First-principles data

Calculations on SnS2 (Fd-3m) with DD-r2SCANH yield a calculated VBM–CBM gap of 2.44 eV. In experiments on SnS2 (P-3m1), the band gap is 2.28 eV (single crystal, XPS and inverse photoemission). With MACE-MPA-0 (machine-learned potential), we obtain for Sr2Ge3Al (P-6m2) an enthalpy of formation of -0.46 eV/atom. With HSE, we obtain for trigonal In<sub>4</sub>N<sub>2</sub>PSb (P3m1) a mean atomic volume of 21.9 A^3/atom. With GGA-PBEsol, we obtain for rhombohedral Pt<sub>2</sub>PdSb<sub>2</sub> (R-3m) an average DOS within approximately ±0.2 eV of the Fermi level of 0.366 states/eV per atom, a Voigt–Reuss–Hill shear modulus of 35.18 GPa, a modulus of elasticity (Hill average) of 97.61 GPa, an elastic constant C<sub>11</sub> of 181.4 GPa, an elastic constant C<sub>12</sub> of 137.3 GPa and an elastic constant C<sub>13</sub> of 109.5 GPa. With PET-OMat-S+D3(BJ) (machine-learned potential), we obtain for monoclinic ZrHf<sub>2</sub>S<sub>2</sub>Se<sub>4</sub> (C2/m) (-2% biaxial strain in the (001) plane) an E<sub>strained</sub> − E<sub>unstrained</sub> of 4.929 meV per atom and an average in-plane normal stress (+ tensile, − compressive) of -1.748 GPa. With r²SCAN, we obtain for trigonal InSc<sub>2</sub>N<sub>3</sub> (P-3m1) a mean atomic volume of 11.9 A^3/atom. With GGA-PBEsol, we obtain for RuCoGaGe (F-43m) a Debye temperature (elastic) of 337.2 K. With MACE-MPA-0 (machine-learned potential), we obtain for Cd2HgSe3 (Cc) (+0.75% biaxial strain in the (001) plane) a lowest q = 0 optical phonon frequency ν<sub>opt</sub> (minus sign if imaginary) of 25.97 cm-1. Calculations on rhombohedral Y<sub>3</sub>LaBa<sub>3</sub>O<sub>9</sub> (R3) with r2SCAN+D3(BJ)-ATM yield a ⟨ε<sub>∞</sub>⟩ of 3.912, a n<sub>avg</sub> (long-wavelength limit, mean over directions) of 1.978 and a birefringence (n<sub>e</sub> − n<sub>o</sub>) of 0.016. With r²SCAN, we obtain for orthorhombic Cu<sub>2</sub>Mg<sub>2</sub>Sr (Fmmm) a lattice parameter a of 6.146 Å, a lattice parameter b of 6.162 Å, a cell parameter along the c axis of 11.66 Å, a density of 3.962 g/cm^3, an average distance from each atom to its closest neighbor of 2.741 Å and a mean Sr–neighbor distance (16 nearest neighbors) of 3.474 Å. With r²SCAN, we obtain for orthorhombic HfCu<sub>2</sub>BaTe<sub>4</sub> (I222) a directional harmonic mean hole mass ⟨1/m<sub>h</sub>*⟩⁻¹ of 0.550 m_e. Calculations on Ca4N2HI (R-3m) with r2SCAN+SOC yield an enthalpy of formation of -1.17 eV/atom. With optB88-vdW, we obtain for trigonal CdAgLaSb<sub>2</sub> (P3m1) (remark: doubtful: the gap is so narrow that the bands may be inverted) a directional harmonic mean hole mass ⟨1/m<sub>h</sub>*⟩⁻¹ of 0.109 m_e. With LDA (VWN), we obtain for tetragonal SnSi<sub>2</sub> (I-4m2) a calculated minimum direct band gap of 0.270 eV. With GGA-PBEsol, we obtain for ZnCs4Sb2 (R-3m, #166) (remark: doubtful) a ⟨ε<sub>∞</sub>⟩ of 5.420, a directionally averaged lattice thermal conductivity κ<sub>L</sub> at 300 K of 0.496 W/(m K), a phonon thermal conductivity perpendicular to the c-axis at 300 K of 0.528 W/(m K), a lattice thermal conductivity parallel to c (300 K) of 0.431 W/(m K), an average lattice thermal conductivity of the isotopically pure crystal at 300 K of 0.495 W/(m K) and a n<sub>avg</sub> (long-wavelength limit, mean over directions) of 2.328. Calculations on hexagonal BiCa (P6<sub>3</sub>/mmc) (+0.8% biaxial strain in the (0001) plane) with DFT-LDA (remark: doubtful) yield an E<sub>strained</sub> − E<sub>unstrained</sub> of 0.922 meV per atom. Calculations on VAu5 (P2/m) (-0.75% biaxial strain in the (001) plane) with HSE yield a total magnetic moment per atom of 0.00 Bohr magnetons per atom. Calculations on CuAsTe (Pmn21) with SevenNet-0 (machine-learned potential) yield a mean atomic volume of 21.2 A^3/atom. Calculations on tetragonal PdMoNb (P4/nmm) (-2% biaxial strain in the (001) plane) with r²SCAN yield an average DOS within approximately ±0.2 eV of the Fermi level of 0.610 states/eV per atom, an E<sub>strained</sub> − E<sub>unstrained</sub> of 13.04 meV per atom and an average in-plane normal stress (+ tensile, − compressive) of -6.298 GPa. Calculations on monoclinic BiSbAlS<sub>4</sub>Br (Cm) (-0.8% biaxial strain in the (001) plane) with MACE-MPA-0+D3(BJ) (machine-learned potential) yield a lowest q = 0 optical phonon frequency ν<sub>opt</sub> (minus sign if imaginary) of 49.17 cm-1. Calculations on Zr2CO (R-3m) with MACE-MPA-0 (machine-learned potential) (remark: without LO-TO splitting) yield an ω<sub>max</sub>(Γ) of 531 cm-1. Calculations on NaAgC2 (P4/mmm) with vdW-DF2 yield a directional harmonic mean hole mass ⟨1/m<sub>h</sub>*⟩⁻¹ of 0.998 m_e, a Voigt–Reuss–Hill shear modulus of 17.20 GPa, a modulus of elasticity (Hill average) of 44.55 GPa, an elastic constant C<sub>11</sub> of 42.49 GPa and an elastic constant C<sub>12</sub> of 11.26 GPa. With HSE, we obtain for tetragonal RuKO<sub>3</sub> (P4/mmm) an average DOS within approximately ±0.2 eV of the Fermi level of 0.563 states/eV per atom. With DFT-LDA, we obtain for K5H4F (Immm) (remark: doubtful: it includes the strain energy of another functional's geometry) an enthalpy of formation of -0.82 eV/atom.